Calculations on Nb6TlIn (Pm-3) (on the lattice of Nb6CdIn) with DFT (PBEsol) yield a computed Eg of 0.0 eV. With r2SCAN meta-GGA, we obtain for CaPbHf2O6 (Amm2) a computed Eg of 3.8 eV. With HSE06 hybrid DFT, we obtain for h-boron nitride a computed Eg of 4.8 eV. Experiment gives BN (P63/mmc) a band gap of 6.4 eV (hexagonal, approximate). Calculations on ordered W0.5Mo0.5S2 (P-6m2) (+1% axial strain in the [1-100] direction) with GFN1-xTB (tight binding) (remark: doubtful: it relaxed to a cell whose proportions differ from the given one's by over 8%) yield a computed Eg of 0.9 eV. Experiment gives unstrained W0.5Mo0.5S2 (alloy, P63/mmc) a band gap of 1.4 eV (photoluminescence at ambient conditions). Calculations on ordered Sc0.5Ga0.5N (C2/m) with DFT-LDA yield a computed Eg of 1.1 eV. Calculations on ordered In0.2Ga0.4Al0.4P (R3m) (at the lattice parameters of InGa2Al2As5) with DFT (PBE) yield a computed Eg of 0.5 eV. With HSE06 hybrid DFT, we obtain for AlB3N4 (P-6m2) a computed Eg of 4.4 eV. Calculations on rocksalt barium sulfide (Fm-3m) (-1% axial strain in the [001] direction) with DFT (PBE) yield a computed Eg of 2.1 eV. Experimentally, unstrained BaS (Fm-3m) has a band gap of 4.0 eV. Calculations on ordered Sn0.5Si0.5O2 (Cmmm) ([100], [001] shear strain component = +3.6%) with HSE06@PBE yield a computed Eg of 3.7 eV. Calculations on InN (P-6m2) (started as P-6m2) with revPBE yield a computed Eg of 0.0 eV. Experimentally, InN (P63mc) has a band gap of 0.7 eV (approximate). Calculations on a two-dimensional (2D) nanosheet of indium monotelluride (InTe) (at the lattice parameters of InSe) with DFT (PBEsol) yield a computed Eg of 1.2 eV. With GFN1-xTB (tight binding), we obtain for ordered Zr0.25Ti0.75O2 (C222) (-2.4% [001] uniaxial strain, lateral dimensions fixed) a computed Eg of 1.7 eV.